First-principles data

DFT-PBEsol predicts that scheelite-type CaMoO4 in I41/a (-2% biaxial strain in the (001) plane) (remark: without LO-TO splitting) has a highest phonon wavenumber at q = 0 (without LO–TO splitting) of 888 cm^-1. As measured, unstrained CaMoO4 (scheelite, I41/a) has a highest zone-centre phonon of 880 cm⁻¹ (powder, Raman).